With DD-RSH-CAM+SOC, we obtain for tetragonal CdCl2F2Rb2 in I4/mmm, #139 (at 1.5 GPa) a calculated smallest direct gap of 8.105 eV. With HSE06+D3(BJ), we obtain for monoclinic BaBi2O4 in C2/m, #12 (at 4.5 GPa) a calculated smallest direct gap of 3.525 eV. Calculations on LiSrTlCl6 in P312 with PBEsol yield a calculated smallest direct gap of 1.883 eV. With HSE06, we obtain for rhombohedral Br2CsIn in R-3m, #166 (+0.75% biaxial strain in the (0001) plane) a calculated smallest direct gap of 3.740 eV, an energy relative to the unstrained cell of 0.219 meV/atom and a mean in-plane stress, positive in tension of 0.109 GPa. Calculations on trigonal ordered ZnS0.5Se0.5 in P3m1, #156 (+2.25% uniaxial strain along [0001]) with LDA yield a calculated smallest direct gap of 1.370 eV. With PBE0, we obtain for rhombohedral hafnium(IV) sulfide in R-3m, #166 (+1% uniaxial strain along [0001], other dimensions held) a calculated smallest direct gap of 3.733 eV. With PBEsol, we obtain for rhombohedral Al5As4In2P3 in R3m, #160 (-1.5% uniaxial strain along [0001]) a calculated smallest direct gap of 1.500 eV. Calculations on tetragonal magnesium boronitride in P4/mmm, #123 (+2.4% uniaxial strain along [110]) with rSCAN yield a calculated smallest direct gap of 0.724 eV. Calculations on rhombohedral F3O3Rb3Te in R3, #146 with MS0 yield a calculated smallest direct gap of 3.265 eV. With HSE06, we obtain for tetragonal Ba2BrInO3 in P4/nmm, #129 a calculated smallest direct gap of 3.803 eV. Calculations on orthorhombic ordered In0.8Al0.2P0.8Sb0.2 in Imm2, #44 (+0.75% uniaxial strain along [010]) with HSE06 yield a calculated smallest direct gap of 1.028 eV, an energy relative to the unstrained cell of 0.427 meV/atom and a uniaxial stress, positive in tension of 0.694 GPa. With LDA, we obtain for orthorhombic ordered Mg0.75Cd0.25O in Cmmm, #65 (at 5 GPa) a calculated smallest direct gap of 2.710 eV. With HSE06+D3(BJ), we obtain for trigonal S2Se4Zr3 in P-3m1, #164 (+1% biaxial strain in the (0001) plane) a calculated smallest direct gap of 1.373 eV, an energy relative to the unstrained cell of 2.208 meV/atom and a mean in-plane stress, positive in tension of 1.516 GPa. Calculations on orthorhombic ordered GaP0.25As0.25Sb0.5 in Pmm2, #25 (+1.5% uniaxial strain along [010]) with HSE06 yield a calculated smallest direct gap of 0.619 eV, an energy relative to the unstrained cell of 1.857 meV/atom and a uniaxial stress, positive in tension of 1.566 GPa. Calculations on BaScGeF in P4/nmm (+1% biaxial strain in the (110) plane) with HSE06 yield a calculated smallest direct gap of 1.409 eV. Calculations on monoclinic elemental nitrogen in C2/c, #15 with HSE06+D3(BJ) (remark: doubtful: it relaxed to a cell whose proportions differ from the given one's by over 8%) yield a calculated smallest direct gap of 9.742 eV. Measurements on N2 (Pa-3) find an optical gap of 8.5 eV (film, 6 K, VUV absorption). With LDA, we obtain for orthorhombic Cd5MgTe6 in C222, #21 (+4.5% shear strain between [010] and [001]) a calculated smallest direct gap of 0.572 eV. With HSE06, we obtain for two-layer pseudowollastonite (CaSiO3) in C2/c (-1.2% uniaxial strain along [001]) a calculated smallest direct gap of 6.626 eV. Calculations on orthorhombic AlGaSe4Sr in Ama2, #40 with rev-vdW-DF2 yield a calculated smallest direct gap of 2.367 eV. Calculations on monoclinic F2SeTeY2 in C2/m, #12 (+1% biaxial strain in the (010) plane) with DD-RSH-CAM yield a calculated smallest direct gap of 1.942 eV. With HSE06, we obtain for trigonal ordered K0.5Li0.5BeAs in P-3m1, #164 (on the lattice of KLiBe2P2) a calculated smallest direct gap of 2.170 eV. With HSE06, we obtain for hexagonal BeSTe2Zn2 in P63mc, #186 (-1.5% biaxial strain in the (11-20) plane) a calculated smallest direct gap of 1.441 eV, an energy relative to the unstrained cell of 4.074 meV/atom and a mean in-plane stress, positive in tension of -1.847 GPa. With HSE06, we obtain for tetragonal ordered Ga0.75Al0.25P in P-4m2, #115 a calculated smallest direct gap of 2.316 eV. Calculations on orthorhombic CdCu2GeS2Te2 in Fmm2, #42 with HSE06 yield a calculated smallest direct gap of 0.829 eV and a hole mass (harmonic mean over directions) of 0.297 m_e. With RS-DDH, we obtain for monoclinic AsIn3S3 in Cm, #8 (+4.5% uniaxial strain along [001]) a calculated smallest direct gap of 1.086 eV. With ωB97X, we obtain for In2GaAlP4 in Pmm2 (on the lattice of In2GaAlAs4) a calculated smallest direct gap of 5.606 eV. Calculations on rhombohedral ordered In0.125Ga0.5Al0.375Sb in R3m, #160 with HSE06 yield a calculated smallest direct gap of 0.761 eV and a hole mass (harmonic mean over directions) of 0.169 m_e. With HSE06+D3, we obtain for hexagonal elemental fluorine in P63/m, #176 (at 1 GPa) a calculated smallest direct gap of 6.628 eV. With HSE06, we obtain for Na3AsSe4 in I-42m (on the lattice of Na3SbSe4) a calculated smallest direct gap of 2.572 eV. With r²SCANh, we obtain for tetragonal HfS4Sr2 in I4/mmm, #139 (on the lattice of Ba2HfS4) a calculated smallest direct gap of 1.965 eV and a median energy of the optical transitions of 5.948 eV. With MGGAC, we obtain for Be3ZnS3Se in P3m1 a calculated smallest direct gap of 4.651 eV. Calculations on Ga2In2Te5Se in Cm with HSE06+D3(BJ) yield a calculated smallest direct gap of 1.150 eV and a hole mass (harmonic mean over directions) of 0.526 m_e.